{"formula": "SnCu2Ag", "sg": "Pmmn", "xc": "DFT (PBE)", "average DOS within approximately ±0.2 eV of the Fermi level [states/eV per atom]": 0.259}
{"formula": "MoW (100) surface", "sg": "C2/m", "case": "13.3 Å thick film", "xc": "DFT (PBEsol)", "work function Φ [eV]": 4.73}
{"formula": "zinc germanate (Zn2GeO4)", "sg": "I-42d", "xc": "DFT (PBEsol)", "average volume per atom [Å³/atom]": 12.0, "lab value": "Zn2GeO4 (R-3): volume 13.41 Å³/atom (diffraction)"}
{"formula": "fcc nickel", "xc": "PW91", "net magnetization [μ_B/atom]": 0.63, "lab value": "saturation moment per atom 0.6 μB (fcc)"}
{"formula": "potassium chromite (KCrO2)", "sg": "C2/m", "xc": "mBJ", "largest on-site spin moment [μB]": 2.731}
{"formula": "normal spinel magnesium gallate", "case": "neutral vacancy on the magnesium sublattice, supercell size: 28 atoms", "xc": "DFT-LDA", "net magnetic moment of the simulation cell (spin only) [μB]": 2, "largest on-site spin moment [μB]": 0.497}
{"formula": "NbSiAs", "sg": "P4/nmm", "case": "Zr substituting for Nb, 1 in 8", "xc": "r2SCAN meta-GGA", "ΔE_sub [eV]": -0.48}
{"formula": "CuCo9 (010) surface", "sg": "Amm2", "case": "12.5 Å thick film", "xc": "DFT-LDA", "average DOS within approximately ±0.2 eV of the Fermi level [states/eV per atom]": 0.978, "spin polarization P close to the Fermi level [%]": -71.45, "largest on-site spin moment [μB]": 1.844}
{"formula": "GaAl5N6", "sg": "P31m", "xc": "RPBE", "theoretical width of the largest electronic gap close to E_F [eV]": 3.947, "theoretical E_LUMO − E_HOMO [eV]": 3.947}
{"formula": "Al5Ga3Sb8", "sg": "Cm", "case": "neutral aluminum-on-antimony antisite (site 6 of 6), relative to the pure elements, supercell of 32 atoms", "xc": "PET-MAD-S 1.6 (machine-learned potential)", "defect formation enthalpy ΔH_f [eV]": 1.91}
{"formula": "Ti3Co3Si2Ge", "sg": "P-6", "xc": "SCAN", "net magnetization [μ_B/atom]": 0.16}
{"formula": "Nb2C", "sg": "P-3m1", "case": "(11-20) surface, 6.2 Å film", "xc": "DFT (PBE)", "work function Φ [eV]": 3.39}
{"formula": "Ir5Ru (010) surface", "sg": "C2/m", "case": "16.2 Å thick film", "xc": "r2SCAN meta-GGA", "average DOS within approximately ±0.2 eV of the Fermi level [states/eV per atom]": 0.985}
{"formula": "Fe", "sg": "Fm-3m", "case": "(111) surface, 21.6 Å film", "xc": "DFT (PBEsol)", "remark": "doubtful", "surface energy σ [J m-2]": 3.20, "lab value": "Fe (phase not stated): mean surface energy 1.95 J/m² (crystal-vapour)"}
{"formula": "Ti2GeSi3", "sg": "C2", "case": "neutral vacancy on the titanium sublattice (next to 2 Ge and 8 Si), relative to the pure elements, supercell of 36 atoms", "xc": "PET-OMAD-S (machine-learned potential)", "defect formation enthalpy ΔH_f [eV]": 3.75}
{"formula": "Ga4CdMgO8", "sg": "F-43m", "xc": "DFT (PBEsol)", "theoretical width of the largest electronic gap close to E_F [eV]": 2.286, "theoretical E_LUMO − E_HOMO [eV]": 2.286}
{"formula": "InSbSeTe2", "sg": "R3m", "case": "2D slab, 1L", "xc": "PET-MAD-S 1.6+D3(BJ) (machine-learned potential)", "energy of cleavage [J m-2]": 0.38}
{"formula": "GaTlZnO4", "sg": "R3m", "case": "gold atom occupying a zinc lattice site, on 1 of 4 sublattice sites", "xc": "DFT (PBEsol)", "remark": "doubtful", "net magnetic moment of the simulation cell (spin only) [μB]": 0.406, "largest on-site spin moment [μB]": 0.169}
{"formula": "Sc2LuN3 (10-10) surface", "sg": "P-3m1", "case": "5.6 Å thick film", "xc": "DFT (PBEsol)", "mean distance to the closest neighbouring atom [Å]": 2.012, "slab thickness d between the centres of the outermost atoms [Å]": 4.154, "shortest interatomic distance [Å]": 1.972}
{"formula": "alpha-lanthanum", "xc": "revPBE", "average DOS within approximately ±0.2 eV of the Fermi level [states/eV per atom]": 1.648}
{"formula": "Co3Mn", "sg": "Pm-3m", "xc": "SCAN", "average DOS within approximately ±0.4 eV of the Fermi level [states/eV per atom]": 0.856, "spin polarization P close to the Fermi level [%]": -15.63, "largest on-site spin moment [μB]": 3.009, "lab value": "Co0.75Mn0.25 (alloy, Fm-3m): ordered moment 0.6 μB (for Co, average moment)"}
{"formula": "Ga6P2NAs3", "sg": "P31m", "xc": "DFT (PBEsol)", "remark": "doubtful: it includes the strain energy of another functional's geometry", "ΔH_f [eV atom⁻¹]": -0.28}
{"formula": "VMo2WS3O5", "sg": "Cm", "xc": "PBE+D3(BJ)", "average volume per atom [Å³/atom]": 13.8}
{"formula": "rock-salt BaS", "sg": "Fm-3m", "case": "(110) surface, 20.2 Å film", "xc": "PET-OMat-S (machine-learned potential)", "surface energy σ [J m-2]": 0.64}
{"formula": "Co7Ti4Ge6", "sg": "Im-3m", "case": "neutral germanium-on-cobalt antisite (4-fold site), supercell size: 34 atoms", "xc": "DFT (PBEsol)", "average DOS within approximately ±0.4 eV of the Fermi level [states/eV per atom]": 0.734}
{"formula": "WReS4", "sg": "Cm", "case": "sheet, 1 layer", "xc": "PBE+D3(BJ)", "ΔH_f [eV atom⁻¹]": -0.58}
{"formula": "CoRh (010) surface", "sg": "Amm2", "case": "5.5 Å thick film", "xc": "MACE-MPA-0 (machine-learned potential)", "surface energy σ [J m-2]": 2.27}
{"formula": "zirconium molybdate (ZrMo2O8)", "case": "niobium atom occupying a molybdenum lattice site in a sheet, 16.7% Nb doping", "xc": "DFT (PBEsol)", "remark": "doubtful: the cell's symmetry or starting geometry may have kept it from a lower structure", "work function Φ [eV]": 8.45}
{"formula": "cesium chloride (CsCl)", "sg": "Cmmm", "case": "sulfur atom occupying a chlorine lattice site, doped with 6.25% sulfur and biaxially strained by -3% in the (110) plane", "xc": "DFT (PBE)", "net magnetic moment of the simulation cell (spin only) [μB]": 1, "largest on-site spin moment [μB]": 0.714}
{"formula": "ZrHfLi4O6", "sg": "C2", "xc": "DFT (PBE)", "ΔH_f [eV atom⁻¹]": -2.80}
{"formula": "B5N2P2As", "sg": "Cm", "case": "neutral phosphorus-on-boron antisite (site 3 of 5), supercell size: 40 atoms", "xc": "HSE06@PBE", "theoretical width of the largest electronic gap close to E_F [eV]": 1.138, "theoretical E_LUMO − E_HOMO [eV]": 1.138}
{"formula": "Sn2Si4C5Ge", "sg": "Pm", "case": "bismuth atom occupying a tin lattice site (4-fold site), on 1 of 4 sublattice sites", "xc": "DFT (PBEsol)", "ΔE_sub [eV]": 0.82}